DFT results

compound & symmetry & case & method & remark & result & expt. \\
\hline
monoclinic TlNaSe$_{2}$S & Cm, monoclinic & - & PET-OMAD-S (machine-learned potential) & doubtful: it relaxed to a cell whose proportions differ from the given one's by over 8% & bulk modulus B 19 GPa & - \\
monoclinic PbSn$_{3}$F$_{4}$Br$_{4}$ & Cm, monoclinic & - & SOGGA & - & relative permittivity ε$_{r}$ (electronic contribution, averaged over directions) 5.505; orientationally averaged refractive index in the long-wavelength limit 2.346 & - \\
cubic IrPbLiH$_{6}$ & F-43m, cubic & - & HSE06 hybrid DFT & - & calculated band gap 2.8 eV & - \\
tetragonal AgAu$_{4}$ & I4/mmm, tetragonal & - & DFT-LDA & - & atomic volume 17 Å^3/atom & - \\
monoclinic FePTe & P2$_{1}$/c, monoclinic & on the lattice of FeAsTe & HSE06 hybrid DFT & - & average distance from each atom to its closest neighbor 2.354 Å; mean P-site bond distance (CN = 3) 2.281 Å & - \\
monoclinic Ga$_{2}$RbCsS$_{4}$ & C2, monoclinic & - & vdW-DF2 & - & calculated band gap 2.5 eV & - \\
Ca3Al2Te6 & R3 & - & r2SCAN meta-GGA & - & electron band mass 0.85 mₑ & - \\
La2ZnAgGe2 & P-6m2 & - & r²SCAN+SOC & - & electronic density of states near the Fermi level (within about 0.2 eV) 0.781 states/eV per atom & - \\
KNa2ZnH5 & Immm & -0.5% biaxial strain in the (001) plane & HSE06 hybrid DFT & - & calculated smallest direct gap 2.947 eV & - \\
tetragonal AgLuSr$_{2}$F$_{8}$ & I4/mmm, tetragonal & - & DFT (PBEsol) & without LO-TO splitting & maximum zone-center phonon frequency (no LO-TO splitting) 421 1/cm & - \\
rhombohedral HfIn$_{2}$MgO$_{6}$ & R3, rhombohedral & - & r²SCAN+D3(BJ) & - & atomic volume 12 Å^3/atom & - \\
Cd5Ag & P-6m2 & - & DFT (PBEsol) & doubtful & electronic density of states near the Fermi level (within about 0.2 eV) 0.199 states/eV per atom & - \\
tetragonal Ag$_{2}$PSe$_{4}$ & I-42m, tetragonal & - & MS1 & - & electronic density of states near the Fermi level (within about 0.2 eV) 0.542 states/eV per atom & - \\
trigonal Al$_{3}$GaSbAs$_{3}$ & P3m1, trigonal & - & GW (G0W0 from HSE06) & - & calculated smallest direct gap 1.149 eV & - \\
CaYSeS & R3m & - & optB88-vdW & without LO-TO splitting & maximum zone-center phonon frequency (no LO-TO splitting) 275 1/cm & - \\
orthorhombic NbWCN & Pmma, orthorhombic & - & r2SCAN meta-GGA & - & calculated band gap 0.0 eV & - \\
monoclinic Mg2CdSO2 & Cm, monoclinic & - & DFT (PBEsol) & - & formation enthalpy -1.7 eV/atom & - \\
tetragonal SnZr$_{2}$Mg & I4/mmm, tetragonal & - & DFT-LDA & - & atomic volume 20 Å^3/atom & - \\
trigonal Ga$_{3}$NPSb & P3m1, trigonal & at 4 GPa & MACE-MPA-0 (machine-learned potential) & - & lowest q = 0 optical phonon frequency ν$_{opt}$ (minus sign if imaginary) 31.48 1/cm & - \\
LiAgTa2O6 & R3 & - & HSE06 hybrid DFT & - & atomic volume 12 Å^3/atom & - \\
hexagonal RuNbSi & P-6m2, hexagonal & - & DFT (PBEsol) & - & bulk modulus B 240 GPa & - \\
AgCu8 & I4/mmm & - & DFT (PBEsol) & - & lowest q = 0 optical phonon frequency ν$_{opt}$ (minus sign if imaginary) 62.66 1/cm & - \\
trigonal BiCs$_{2}$F$_{6}$ & P-3m1, trigonal & - & mBEEF & - & atomic volume 21 Å^3/atom & - \\
tetragonal Cd$_{3}$Mg$_{2}$Te$_{5}$ & I-4m2, tetragonal & - & HSE06 hybrid DFT & - & calculated band gap 2.1 eV & Cd0.6Mg0.4Te (alloy, F-43m): band gap 2.35 eV (film, 5 K) \\
cubic SnCdCs$_{2}$I$_{6}$ & Fm-3m, cubic & - & r2SCAN meta-GGA & - & directionally averaged hole effective mass (harmonic mean) 0.444 mₑ & - \\
cubic InIrHfMg & F-43m, cubic & - & SCAN & - & electronic density of states near the Fermi level (within about 0.2 eV) 0.383 states/eV per atom; mean Fermi velocity ⟨v$_{F}$⟩ 4.038 10⁵ m/s & - \\
monoclinic Pb$_{4}$MgTe$_{3}$SSe & Cm, monoclinic & - & r2SCAN meta-GGA & - & electron band mass 0.23 mₑ & - \\
tetragonal V$_{4}$Si$_{3}$GeS$_{4}$ & I-42m, tetragonal & - & r²SCAN+rVV10 & - & lowest q = 0 optical phonon frequency ν$_{opt}$ (minus sign if imaginary) 111.0 1/cm & - \\
tetragonal SnAg$_{2}$In$_{2}$Sb & P4mm, tetragonal & - & HSE06 hybrid DFT & - & formation enthalpy 0.0 eV/atom & - \\
Pb2Zn3S3Se2 & R3m & - & DFT (PBEsol) & doubtful & relative permittivity ε$_{r}$ (electronic contribution, averaged over directions) 8.355; orientationally averaged refractive index in the long-wavelength limit 2.890 & - \\
triclinic Ga$_{3}$Tl$_{3}$SeS$_{2}$Te$_{3}$ & P1, triclinic & at 3 GPa & DFT-LDA & - & atomic volume 23 Å^3/atom & - \\
cubic PbSe$_{2}$ & Pa-3, cubic & +2.4% biaxial strain in the (111) plane & r2SCAN meta-GGA & - & lowest q = 0 optical phonon frequency ν$_{opt}$ (minus sign if imaginary) 10.76 1/cm & - \\